crystal; symmetry; case; experiment; theory; theoretical smallest direct gap [eV]
SnHgAg2S2Se2; Fmm2; under biaxial strain of -1.2% in the (001) plane; -; PBEsol0; 1.119
ordered Sn0.875Ge0.125AsSe; P2; 2 GPa; -; DD-r2SCANH; 1.908
ZrKRbF6; P312; -; -; PBE0+SOC; 9.805
Al5InAs3P3; P3m1; under biaxial strain of -3% in the (0001) plane; -; DD-r2SCANH; 2.166
AlCuSe2; P4_2/m; -; AlCuSe2 (I-42d): band gap = 2.67 eV (295 K); DFT (PBEsol); 2.698
PbZr2GeS6Se2; Cm; -; -; HISS; 1.557
Ba4SiGeO8; Pmn21; -; -; HSE06 hybrid DFT; 6.067
LaGeN2F; Cmcm; -2.4% [100] uniaxial strain, lateral dimensions fixed; -; MS1; 1.858